## Al5Bi3Se3 (Pmm2)
DFT-PBEsol results
shear modulus (Hill average): 15.76 GPa
Young's modulus (Hill average): 40.13 GPa
Poisson's ratio (Hill average): 0.273
longitudinal speed of sound in a polycrystal: 3.155 km/s
transverse speed of sound in a polycrystal: 1.762 km/s
elastic Debye temperature: 188.6 K

## Ti2HfMo2 (R-3m)
DFT-HSE06 results
density of states within about 0.2 eV of the Fermi level: 0.631 states/eV per atom

## RbMg4As3 (P4/mmm)
PET-OMat-S (machine-learned potential) results
elastic constant C44: 5.86 GPa
Poisson's ratio (Hill average): 0.245

## Ni2CuSn (I4/mmm), under biaxial strain of -2% in the (001) plane
SCAN+rVV10 results
density of states within about 0.2 eV of the Fermi level: 0.421 states/eV per atom
mean Fermi velocity: 6.176 10⁵ m/s
energy relative to the unstrained cell: 7.031 meV/atom
mean in-plane stress, positive in tension: -3.864 GPa

## Rb2H2Se (C2/c)
AM05 results
remark: doubtful
hole mass (harmonic mean over directions): 3.050 m_e

## LaAgZnIn (F-43m)
WC results
remark: doubtful: it includes the strain energy of another functional's geometry
formation energy: -0.35 eV per atom

## MgSnBr6 (R-3), +3% biaxial strain in the (0001) plane, other dimensions held
DFT-r2SCAN results
energy relative to the unstrained cell: 7.154 meV/atom
mean in-plane stress, positive in tension: 1.190 GPa

## orthorhombic lead(II) chloride
PET-OMAD-S (machine-learned potential) results
remark: without LO-TO splitting
highest zone-center phonon: 215 cm⁻¹

## ordered Cd0.75Hg0.25Te (P-4m2)
Stillinger-Weber (force field) results
volume: 33.9 Å³ per atom

## ScAuAg2 (I4/mmm)
PET-OMat-S (machine-learned potential) results
remark: without LO-TO splitting
highest zone-center phonon: 200 cm⁻¹

## LiSrSb (P63/mmc)
DFT (LDA) results
formation energy: -1.02 eV per atom

## NbRh3Ga2 (P4/mmm), keeping the VRh3Ga2 lattice
DFT-HSE06 results
remark: without LO-TO splitting
highest zone-center phonon: 271 cm⁻¹

## TiRu3C2N2 (I4/mmm)
DFT-HSE06 results
remark: doubtful: it includes the strain energy of another functional's geometry
formation energy: 0.28 eV per atom

## KNO3 (R3m)
DFT-PBEsol results
formation energy: -1.11 eV per atom
experimental value: KNO3 (Pnma): formation enthalpy = -492.5 kJ/mol, or -1.021 eV/atom (298 K)

## W2TiSi2C5 (R3m), +3% uniaxial strain along [0001], other dimensions held
DFT-r2SCAN results
remark: without LO-TO splitting
highest zone-center phonon: 751 cm⁻¹

## Ba2PtSi (R3m)
DFT-r2SCAN results
density of states within about 0.2 eV of the Fermi level: 0.706 states/eV per atom
mean Fermi velocity: 2.903 10⁵ m/s
Drude plasma energy (mean over directions): 2.574 eV
Drude plasma energy (in the basal plane): 2.967 eV
Drude plasma energy (along c): 1.507 eV
resistivity times mean free path, ρλ (along c): 77.48 10⁻¹⁶ Ω m²

## Na2InScS4 (P-3m1)
PET-MAD-S 1.6 (machine-learned potential) results
volume: 20.9 Å³ per atom

## Ca2N2S (C2/c), -0.8% uniaxial deformation along [010]
DFT-r2SCAN results
lattice constant a: 13.74 Å
lattice constant b: 3.892 Å
lattice constant c: 6.744 Å
density: 2.688 g/cm³
mean distance to the nearest neighbour: 1.990 Å
shortest distance from Ca to its first shell of neighbours: 2.348 Å

## indium monosulfide (P63/mmc)
sX-LDA results
calculated smallest direct gap: 1.134 eV
experimental value: InS (Pnnm): smallest direct gap = 2.45 eV (single crystal, 290 K, electroreflectance)

## TaMoRu4Pt2 (I4/mmm)
optPBE-vdW results
bulk modulus: 280 GPa

## LiPS (P21/m)
r2SCAN+rVV10 results
lowest optical phonon at the zone centre (negative if imaginary): 67.90 cm⁻¹

## BaReN3 (Cmcm)
DFT-PBEsol results
elastic Debye temperature: 297.2 K

## SrCaNI (P-3m1), -1.5% biaxial strain in the (0001) plane
DFT-HSE06 results
calculated band gap: 3.09 eV

## α-MnSe (Fm-3m)
MACE-MPA-0 (machine-learned potential) results
remark: not the ground state; without LO-TO splitting
highest zone-center phonon: 140 cm⁻¹